Calculated properties

* triclinic ReWCr<sub>10</sub> in P-1: PBEsol ΔE<sub>f</sub> 0.04 eV atom⁻¹
* Na6AsPS8 in Pm: HSE06 theoretical direct band gap 3.467 eV
* hexagonal helium in P6<sub>3</sub>/mmc: DD-r2SCANH theoretical band gap 28.41 eV
* AuCu2GeTe4 in I-42m, +1% biaxial strain in the (001) plane: r2SCAN ε<sub>zz</sub> (z normal to the (001) plane) -1.356 %
* rhombohedral MnBO<sub>3</sub> in R-3c, at the lattice parameters of YbBO<sub>3</sub>: r2SCAN net magnetization 0.80 μB per atom
* monoclinic In<sub>2</sub>MnZr<sub>2</sub>S<sub>6</sub> in C2/m: r2SCAN highest spin moment of any atom 4.299 μ_B
* Hg4SrAs2 in R-3m, -0.8% uniaxial strain along [11-20]: r2SCAN strain averaged over the two transverse directions 0.356 %
* triclinic C<sub>7</sub>H<sub>10</sub>O<sub>5</sub> in P1, at 3 gigapascals: HSE06+BSE lowest direct exciton binding energy 3.357 eV, optical gap (lowest bright exciton) 5.018 eV, index of refraction n at a wavelength of 589 nm accounting for electron-hole attraction 1.736
* monoclinic BaRuN<sub>3</sub> in C2/m: vdW-DF-cx structural energy difference relative to the Pmc21 form 39.54 meV per atom
* C6H3Cl3 in C2/c: r2SCAN+D3(BJ) electron band mass 3.76 mₑ
* chalcopyrite CuBSe<sub>2</sub>, under biaxial strain of -3% in the (001) plane: HSE06 ε<sub>zz</sub> (z normal to the (001) plane) 3.160 %
* tetragonal MnFe<sub>4</sub>Al<sub>3</sub> in P4/mmm, ε_[001] = -1%, uniaxial: PBEsol a-axis length 2.813 angstrom, c-axis length 11.27 angstrom, calculated density 6.688 g/cc, nearest-neighbor distance averaged over all atoms 2.418 angstrom, minimum first-shell coordination distance d<sub>min</sub> of Fe 2.386 angstrom, maximum distance from Fe to its first-shell neighbors 2.899 angstrom
* SrCu2O2 in I41/amd, +0.75% uniaxial strain along [110]: rigid-ion Morse (force field) (remark: doubtful: it relaxed to a cell whose proportions differ from the given one's by over 8%) strain energy 0.108 meV per atom, uniaxial stress (tension positive) 0.346 GPa
* Mo8Ru in I4/mmm: PBEsol mean atomic volume 15.2 A^3/atom
* MnCoF6 in R-3: HSE06 net magnetization 0.00 μB per atom
* tetragonal BaSrCl<sub>4</sub> in P4/mmm: PBEsol static ε<sub>r</sub> 7.8
* monoclinic Sc<sub>4</sub>SnGeSe<sub>2</sub> in P2/m: PET-OMAD-S (machine-learned potential) mean atomic volume 21.1 A^3/atom
* tetragonal Pt<sub>5</sub>Zn in P4/mmm: LDA ΔE<sub>f</sub> -0.19 eV atom⁻¹
* cubic Pb<sub>2</sub>AlNbO<sub>6</sub> in Fm-3m, ε_[110] = +1.2%, uniaxial: PBEsol mean atomic volume 12.0 A^3/atom
* Rh5Ge in C2/m, +3% biaxial strain in the (001) plane, other dimensions held: MACE-MPA-0 (machine-learned potential) strain energy 39.72 meV per atom, mean in-plane stress σ<sub>∥</sub> (positive = tensile) 13.51 GPa
* tetragonal LuPt<sub>2</sub>Al<sub>2</sub> in P4/nmm: PBEsol mean atomic volume 17.6 A^3/atom
* CH7P7O4 in Pc, at 1.5 GPa: r2SCAN+D3(BJ) (remark: doubtful) hole effective mass m<sub>h</sub>* harmonically averaged over directions 1.412 mₑ
* cubic LiSrHfNbO<sub>6</sub> in F-43m: WC electron band mass 0.47 mₑ
* rhombohedral KInCl<sub>3</sub> in R-3: SevenNet-l3i5 (machine-learned potential) (remark: without LO-TO splitting) highest Γ-point phonon frequency 246 1/cm
* D019 MoIr<sub>3</sub>, under biaxial strain of -0.5% in the (0001) plane: r2SCAN mean atomic volume 14.4 A^3/atom [experiment: unstrained MoIr3 (P63/mmc): volume = 14.29 Å³/atom (diffraction)]
* C10H8As3O6Nb in C2: HSE06+D3 mean atomic volume 14.2 A^3/atom
* Nb4GaC2As in P-6m2, at 3 GPa: PBEsol mean atomic volume 13.9 A^3/atom
* C34H20F4O2 in P-1, at 1.5 GPa: r2SCAN+rVV10 (remark: doubtful) electron band mass 2.16 mₑ
* rhombohedral Sr<sub>2</sub>ZrPbO<sub>6</sub> in R3: PBEsol (remark: doubtful) hole effective mass m<sub>h</sub>* harmonically averaged over directions 1.822 mₑ
* hexagonal CaPt<sub>6</sub>B<sub>2</sub> in P6/mmm, at 4.5 gigapascals: r2SCAN+SOC mean atomic volume 15.9 A^3/atom
* LuClAt2 in R3m: HSE06+D3 calculated density 7.270 g/cc, nearest-neighbor distance averaged over all atoms 3.034 angstrom, a-axis length 4.591 angstrom, c-axis length 23.66 angstrom, average distance from the Lu site to its 3 nearest neighbors 2.651 angstrom
* Zr4CuNi in I422: mBEEF average DOS within approximately ±0.2 eV of the Fermi level 1.020 states/eV per atom